Computed values

CuO in P-1, triclinic, temperature: 300 by self-consistent phonons (a learned potential corrected by r²SCAN+U, on DFT's structure as the potential relaxed it when warm) → lowest static frequency in the superlattice at 300 K by SCPH in a potential corrected to r2SCAN+U 54 cm⁻¹, static frequency of the softest mode that doubles the cell at 300 K by SCPH in a potential corrected to r2SCAN+U 54 cm⁻¹, static frequency of the lowest optical mode at Γ at 300 K by SCPH in a potential corrected to r2SCAN+U 71 cm⁻¹, static frequency of the lowest optical mode at Γ, if it's polar, at 300 K by SCPH in a potential corrected to r2SCAN+U 71 cm⁻¹, anharmonicity σ, with zero-point motion, at 300 K by SCPH in a potential corrected to r2SCAN+U 0.22, volume at 300 K by SCPH in a potential corrected to r2SCAN+U 10.13 Å³ per atom [lab value: CuO (C2/c): volume 10.11 Å³/atom (diffraction)]